crystal, symmetry, system, measured, theory, remark, result
hexagonal Lu8 Te1, "P-62m, hexagonal", -3% uniaxial strain along [11-20], unstrained Lu8 Te1 (P-62m): volume = 28.74 Å³/atom (diffraction), r2SCAN, -, volume 28.0 Å³ per atom
niobium disulphide, -, free-standing 2D crystal, -, WC, -, work function 5.38 eV
orthorhombic Li1 N3 Si2, "Cmc2_1, orthorhombic", -, "a = 9.213, b = 5.298, c = 4.78 Å (293 K, powder XRD, on the paper's own axes)", PBEsol, -, lattice constant a 9.230 Å; lattice constant b 5.293 Å; lattice constant c 4.782 Å; density 2.989 g/cm³; mean distance to the nearest neighbour 1.773 Å
orthorhombic scandium niobate, "Cmmm, orthorhombic", +3.6% shear strain between [100] and [001], "unstrained ScNbO4 (monoclinic wolframite-type, P2/c): band gap = 4.8 eV (powder, UV-vis diffuse reflectance)", GW (G₀W₀@LDA), -, calculated band gap 3.54 eV
Ga4TeSe2S, P3m1, -, -, LDA, -, volume 24.2 Å³ per atom
monoclinic Co3 Mn1, "C2/m, monoclinic", -, -, PBE, -, volume 10.9 Å³ per atom
monoclinic ordered Ta0.75Nb0.25O2, "P2/m, monoclinic", -, -, PET-OMat-S (machine-learned potential), -, lowest optical phonon at the zone centre (negative if imaginary) 67.58 cm⁻¹
tetragonal ordered GaP0.5Sb0.5, "P-4m2, tetragonal", +1% biaxial strain in the (001) plane, -, PBE+D3(BJ), -, lowest optical phonon at the zone centre (negative if imaginary) 66.68 cm⁻¹
K2NaAlF6, Fm-3m, "+3% biaxial strain in the (110) plane, other dimensions held", unstrained K2NaAlF6 (Fm-3m): refractive index = 1.376 (at 589 nm), PBEsol, -, lowest optical phonon at the zone centre (negative if imaginary) 31.84 cm⁻¹; mean electronic relative permittivity 1.979; long-wavelength refractive index (mean over directions) 1.407
orthorhombic Eu1 Mg1 Tl1, "Pnma, orthorhombic", -, -, PBE+U, -, volume 30.3 Å³ per atom
orthorhombic titanium orthosilicate, "Cmmm, orthorhombic", on the lattice of SnSiO4, -, PBEsol, without LO-TO splitting, highest zone-center phonon 752 cm⁻¹
cubic Hg1 Mg1 Nd1 Rb1, "F-43m, cubic", -, -, PBEsol, "not the ground state; doubtful: the cells may be in different spin or electronic states, so their differences needn't come from the stated change", formation energy 0.19 eV per atom
orthorhombic Al1 As3 Ga1 In1, "Imm2, orthorhombic", -1.5% biaxial strain in the (100) plane, -, PBE, -, volume 25.0 Å³ per atom
rhombohedral As1 Bi1 K4 Zn1, "R3m, rhombohedral", -, -, PBE, -, formation energy -0.41 eV per atom
trigonal Al1 In2 Sb3, "P3m1, trigonal", -, -, PBEsol, -, density 5.252 g/cm³; mean distance to the nearest neighbour 2.742 Å; lattice constant a 4.526 Å; lattice constant c 11.08 Å; mean distance from the Sb site to its 4 nearest neighbours 2.772 Å
trigonal Cd3 S2 Se1, "P3m1, trigonal", -, -, PBEsol, -, calculated smallest direct gap 0.536 eV
Dion–Jacobson layered perovskite CsLaNb2O7, -, +0.75% uniaxial strain along [001], -, PBEsol, -, mean transverse strain -0.133 %
double perovskite Ba2ZnOsO6, -, at 3 GPa, "Ba2ZnOsO6 (double perovskite, Fm-3m) at ambient pressure: a = 8.098 Å", PBEsol, -, lattice constant a 7.987 Å; density 8.163 g/cm³; mean distance to the nearest neighbour 2.116 Å; mean distance from the Zn site to its 6 nearest neighbours 2.074 Å
K2Na3Ag3Se4, Cm, -, -, AM05, -, formation energy -0.70 eV per atom
hexagonal Ag1 O2 Y1, "P6_3/mmc, hexagonal", -, -, PBE, -, static dielectric constant 11.0
BaSrZrPbO6, Pmmm, on the lattice of BaSrZrTiO6, -, PBEsol, -, mean distance to the nearest neighbour 2.177 Å; mean distance from the Pb site to its 6 nearest neighbours 2.047 Å
orthorhombic Hg1 Mg1 Se1 Te1, "Pmm2, orthorhombic", -, -, LDA, -, electron effective mass 0.05 electron masses
Pb2ZrTiO6, Pmm2, "+1% biaxial strain in the (001) plane, other dimensions held", -, r2SCAN, doubtful, electron effective mass 1.19 electron masses
Sb2 Se2 Te1, -, free-standing 2D crystal, -, LDA, without LO-TO splitting, highest zone-center phonon 201 cm⁻¹